First-principles data

With r2SCAN meta-GGA, we obtain for NbMoSi3C5 (space group Cm) a formation energy from the elements of 0.16 eV per atom.
Calculations on MgCdZn2SeS3 (space group Cm) with GGA-PBEsol yield a formation energy from the elements of -0.87 eV per atom.
Calculations on monoclinic In3AlSb4 (space group Cm, monoclinic) with GGA-PBE yield a formation energy from the elements of -0.13 eV per atom.
Calculations on Bi2ScFeO6 (space group R3) with SCAN (remark: doubtful: it includes the strain energy of another functional's geometry) yield a formation energy from the elements of -2.01 eV per atom.
Calculations on Sn2GeSi2 (space group Imm2) with GGA-PBEsol yield a formation energy from the elements of 0.12 eV per atom.
With PET-OMat-S (machine-learned potential), we obtain for cubic CoNi3Si8 (space group Pm-3m, cubic) a formation energy from the elements of -0.40 eV per atom.
Calculations on cubic Ba2ZrPbO6 (space group Fm-3m, cubic) with MACE-MPA-0+D3(BJ) (machine-learned potential) yield a formation energy from the elements of -2.71 eV per atom.
Calculations on Cs2SnPbCl3Br3 (space group Pm) with PW91 yield a formation energy from the elements of -1.71 eV per atom.
With SevenNet-l3i5 (machine-learned potential), we obtain for In3GaO6 (space group R3) a formation energy from the elements of -1.61 eV per atom.
Calculations on trigonal SnSiC2 (space group P3m1, trigonal) with PET-OMAD-S (machine-learned potential) yield a formation energy from the elements of 0.41 eV per atom.
With MACE-MPA-0 (machine-learned potential), we obtain for trigonal Sr3Zr2RuO9 (space group P-3m1, trigonal) a formation energy from the elements of -2.88 eV per atom.
Calculations on tetragonal Ni3Fe (space group I4/mmm, tetragonal) with GGA-PBEsol yield a formation energy from the elements of -0.07 eV per atom.
With GGA-PBE, we obtain for high tridymite (SiO2) a formation energy from the elements of -2.79 eV per atom. When SiO2 (α-quartz, P3121) is measured, the formation enthalpy is -217 kcal/mol.
Calculations on Mg3AlSi8 (space group R-3m) with WC yield a formation energy from the elements of 0.05 eV per atom.
Calculations on karrooite (MgTi2O5) (space group Cmcm, orthorhombic) with GGA-PBEsol (remark: doubtful: it includes the strain energy of another functional's geometry) yield a formation energy from the elements of -3.05 eV per atom. When it is measured, the formation enthalpy is -2509 kJ/mol, or -3.251 eV/atom (298 K, NIST-JANAF thermochemical tables).
Calculations on monoclinic PtNiGeSi (space group P2_1/m, monoclinic) with PET-OMat-S (machine-learned potential) yield a formation energy from the elements of -0.48 eV per atom.
Calculations on trigonal In4ScAlAs4N2 (space group P3m1, trigonal) with r2SCAN meta-GGA yield a formation energy from the elements of -0.37 eV per atom.
Calculations on monoclinic ZrTiO4 (space group C2/m, monoclinic) with GGA-PBEsol yield a formation energy from the elements of -3.31 eV per atom. When ZrTiO4 (alloy, Pbcn) is measured, the formation enthalpy is -2024 kJ/mol (298.15 K, oxide-melt solution calorimetry).
Calculations on rhombohedral YZrCl2 (space group R3m, rhombohedral) with r2SCAN+D3(BJ) yield a formation energy from the elements of -1.62 eV per atom.
Calculations on a sheet of W2MoTeS3Se2 with r2SCAN meta-GGA yield a formation energy from the elements of -0.69 eV per atom.
With GGA-PBE, we obtain for cubic Mg3ZnO4 (space group Pm-3m, cubic) a formation energy from the elements of -2.34 eV per atom.
With GGA-PBE, we obtain for δ′-NbN (space group P6_3/mmc, hexagonal) (remark: doubtful: it includes the strain energy of another functional's geometry) a formation energy from the elements of -1.32 eV per atom. As measured, NbN (phase not stated) has a formation enthalpy of -59 kcal/mol (298 K).
With PET-OMat-S+D3(BJ) (machine-learned potential), we obtain for monoclinic BiSbSTe2 (space group C2/m, monoclinic) a formation energy from the elements of -0.27 eV per atom.
With SevenNet-l3i5 (machine-learned potential), we obtain for tetragonal K2NaSbS4 (space group I-42m, tetragonal) a formation energy from the elements of -0.87 eV per atom.